1. MgHgSe2 (P-4m2): HSE06 hybrid DFT computed minimum vertical gap between the valence and conduction bands 1.51 eV, bandgap calculated with spin–orbit coupling (SOC) 1.39 eV
2. Pb₃SnTe₄ (Cmmm, No. 65): r²SCANh computed minimum vertical gap between the valence and conduction bands 0.93 eV, ρ 7.61 g/cm^3, energy above the convex hull of competing phases 6 meV/atom
3. NaInSn₂ (P2₁2₁2₁, No. 19): HSE06 hybrid DFT computed minimum vertical gap between the valence and conduction bands 0.76 eV
4. Mg₂CdZnS₄ (Pmn2₁, No. 31): HSE06 hybrid DFT computed minimum vertical gap between the valence and conduction bands 3.54 eV
5. Cu₂SiTe₃ (Cmc2₁, No. 36): HSE06 hybrid DFT computed minimum vertical gap between the valence and conduction bands 1.36 eV
6. Cu₂ZnSiTeS₃ (Cm, No. 8): r2SCAN meta-GGA computed minimum vertical gap between the valence and conduction bands 1.20 eV
7. In₄Te₃ (tetraindium tritelluride) (Pnnm, No. 58): HSE06 hybrid DFT computed minimum vertical gap between the valence and conduction bands 0.52 eV [expt.: band gap 0.48 eV]
8. Ag₂AlBSe₄ (I4̄, No. 82): HSE06 hybrid DFT computed minimum vertical gap between the valence and conduction bands 2.46 eV
9. BaHgS₂ (Pmc2₁, No. 26): HSE06 hybrid DFT computed minimum vertical gap between the valence and conduction bands 2.03 eV
10. orthorhombic La₂CoO₄ (Cmce, No. 64): HSE06 hybrid DFT computed minimum vertical gap between the valence and conduction bands 3.07 eV, bandgap calculated with spin–orbit coupling (SOC) 3.05 eV
11. Gd₂ScNbO₇ (Imma, No. 74): HSE06 hybrid DFT computed minimum vertical gap between the valence and conduction bands 4.20 eV
12. CuCd₂BSe₄ (I4̄, No. 82): HSE06 hybrid DFT computed minimum vertical gap between the valence and conduction bands 1.58 eV, bandgap calculated with spin–orbit coupling (SOC) 1.48 eV, ρ 5.71 g/cm^3, energy above the convex hull of competing phases 38 meV/atom
13. Ca₃Hf₂O₇ (Cmc2₁, No. 36): HSE06 hybrid DFT computed minimum vertical gap between the valence and conduction bands 6.26 eV, bandgap calculated with spin–orbit coupling (SOC) 6.14 eV
14. Zn2TeS (P-4m2): HSE06 hybrid DFT computed minimum vertical gap between the valence and conduction bands 1.93 eV
15. AcAlO₃ (Pm3̄m, No. 221): HSE06 hybrid DFT computed minimum vertical gap between the valence and conduction bands 5.59 eV
16. Sc₂GeTe₄ (C2/m, No. 12): HSE06 hybrid DFT computed minimum vertical gap between the valence and conduction bands 1.57 eV
17. GeF₂ (germanium difluoride) (P2₁2₁2₁, No. 19): r²SCAN+rVV10 computed minimum vertical gap between the valence and conduction bands 4.75 eV
18. Ag2Ta4O11 (R-3c): r²SCANh computed minimum vertical gap between the valence and conduction bands 3.89 eV, bandgap calculated with spin–orbit coupling (SOC) 3.79 eV, ρ 9.05 g/cm^3, energy above the convex hull of competing phases -15 meV/atom [expt.: band gap 3.9 eV (powder)]
19. LiBO2 (I-42d): HSE06 hybrid DFT computed minimum vertical gap between the valence and conduction bands 9.26 eV [expt.: LiBO2 (P21/c): optical gap 7.56 eV (vacuum-UV transmission cutoff)]
20. 2H-cuprous aluminate: HSE06 hybrid DFT computed minimum vertical gap between the valence and conduction bands 3.93 eV
21. CdGeAsP (I212121): HSE06 hybrid DFT computed minimum vertical gap between the valence and conduction bands 1.04 eV
22. Na₂Sb₄O₁₁ (R3̄c, No. 167): HSE06 hybrid DFT computed minimum vertical gap between the valence and conduction bands 2.94 eV, bandgap calculated with spin–orbit coupling (SOC) 2.95 eV, ρ 5.91 g/cm^3, energy above the convex hull of competing phases 27 meV/atom
23. YMoB₄ (Pbam, No. 55): HSE06 hybrid DFT computed minimum vertical gap between the valence and conduction bands 0.63 eV, ρ 6.04 g/cm^3, energy above the convex hull of competing phases -52 meV/atom [expt.: band gap 0.28 eV (resistivity vs temperature)]
24. Ag₂HgGeSe₂S₂ (C2, No. 5): HSE06 hybrid DFT computed minimum vertical gap between the valence and conduction bands 1.08 eV
25. PbC₄O₄ (lead squarate) (I4/mcm, No. 140): r²SCAN+rVV10 computed minimum vertical gap between the valence and conduction bands 2.48 eV
26. TiNb₃O₆ (R3̄, No. 148): HSE06 hybrid DFT computed minimum vertical gap between the valence and conduction bands 1.53 eV, bandgap calculated with spin–orbit coupling (SOC) 1.36 eV
27. AgZn₂InTe₄ (I4̄, No. 82): HSE06 hybrid DFT computed minimum vertical gap between the valence and conduction bands 1.29 eV, bandgap calculated with spin–orbit coupling (SOC) 1.01 eV, ρ 5.71 g/cm^3, energy above the convex hull of competing phases 9 meV/atom
28. BeZnSi₂As₄ (I4̄, No. 82): HSE06 hybrid DFT computed minimum vertical gap between the valence and conduction bands 1.76 eV, bandgap calculated with spin–orbit coupling (SOC) 1.65 eV
29. Gd₂Mo₃O₁₂ (gadolinium molybdate) (C2/c, No. 15): HSE06 hybrid DFT computed minimum vertical gap between the valence and conduction bands 4.70 eV
30. Bi3AsTe6 (R3m): HSE06 hybrid DFT computed minimum vertical gap between the valence and conduction bands 0.65 eV
31. Ag₂HgGeSe₄ (I4̄, No. 82): r²SCANh computed minimum vertical gap between the valence and conduction bands 0.81 eV, bandgap calculated with spin–orbit coupling (SOC) 0.74 eV, ρ 6.29 g/cm^3, energy above the convex hull of competing phases -2 meV/atom
32. Sr₃SbBO₃ (P6₃/mmc, No. 194): HSE06 hybrid DFT computed minimum vertical gap between the valence and conduction bands 3.04 eV